How well do first-principles methods describe C14H18 (P21/c)?

Volume. Measurements give 8.65 Å³/atom (diffraction). Calculations give 8.02 Å³/atom with r2SCAN+rVV10.